First-principles data

Na4SrCO (P-6m2) by DFT (PBEsol) => volume 21 Å³ per atom
Sc2Ag5 (I4/mmm) by DFT (PBEsol) => volume 18 Å³ per atom
C28H30O2S2 (P-1) by r²SCAN+D3(BJ) => volume 9 Å³ per atom [experimental value: volume 9.95 Å³/atom (293 K, diffraction)]
FeNbF6 (Fm-3m), at 6 GPa by PET-OMat-S (machine-learned potential) => volume 16 Å³ per atom [experimental value: FeNbF6 (R-3) at ambient pressure: volume 14.92 Å³/atom (diffraction)]
hexagonal U3O8 by DFT (PBEsol) => volume 15 Å³ per atom [experimental value: U3O8 (C222): volume 15.08 Å³/atom (diffraction)]
Zr4Ti4ZnAg3 (I4mm) by SOGGA => volume 18 Å³ per atom
TiMoTaC3 (P3m1), at 4 GPa by DFT (r2SCAN) => volume 10 Å³ per atom
Pb4Sn4Se2Te3S3 (Pm) by DFT (PBEsol) => volume 29 Å³ per atom